Computed values

monoclinic Au2Cu8Si(100) surface [#12], 6.3 Å thick
functional: HISS
remark: doubtful: it includes the strain energy of another functional's geometry
surface energy: 1.39 J/m2

Cs4KH5 [R-3m], (11-20) surface, 4.3 Å film
functional: PET-OMat-S (machine-learned potential)
surface energy: 0.15 J/m2

Hf4Ti2Si3Ge [Cm]
functional: r²SCAN
formation energy: -0.68 eV/atom

V2CuAl [P4/mmm], neutral Al-on-Cu antisite, 32-atom cell, from the pure elements
functional: r²SCAN
formation energy: -0.55 eV

monoclinic CaLaPtSi [#6]
functional: HSE
theoretical band gap: 0.00 eV

PtNi8 [I4/mmm], (100) surface, 11.2 Å film
functional: r²SCAN
net magnetic moment: 0.75 μB/atom

orthorhombic NiPS [#29]
functional: GGA-PBEsol
volume: 13.6 Å³/atom
experimental value: NiPS (P213): volume 14.16 Å³/atom (diffraction)

tetragonal YRhAl5 [#123], neutral Y-on-Al antisite (11-fold site), 56-atom supercell
functional: GGA-PBEsol
remark: doubtful
density of states within about 0.4 eV of the Fermi level: 0.283 states/eV per atom

RbNaZnS2 [C2/c], (100) surface, 10.1 Å film
functional: r²SCAN
electron affinity: 2.92 eV

cubic PtPS [#198]
functional: r²SCAN
lattice constant a: 5.841 Å

hexagonal ZrNb2N3 [#187], S on the N site (site 1 of 3), 1 of 24 replaced
functional: GGA-PBEsol
substitution energy: 2.96 eV

SrNiSi2 [R3m]
functional: r²SCAN
lattice constant a: 3.912 Å
lattice constant c: 17.46 Å
density: 4.359 g/cm³
mean distance to the nearest neighbour: 2.540 Å
shortest distance between two atoms: 2.290 Å

orthorhombic TiRh2 [#62]
functional: PET-MAD-S 1.6 (machine-learned potential)
volume: 14.3 Å³/atom

trigonal Ag5Pb2O6 [#162], Fe on the Ag site (3-fold site), 1 of 10 replaced
functional: HSE
remark: doubtful: it includes the strain energy of another functional's geometry
substitution energy: -2.57 eV

SrCaSSe [R3m]
functional: HSE
theoretical widest gap near the Fermi level: 3.128 eV
theoretical gap between filled and empty levels: 3.128 eV

orthorhombic CaNbBi2O8 [#65]
functional: GGA-PBEsol
formation energy: -1.84 eV/atom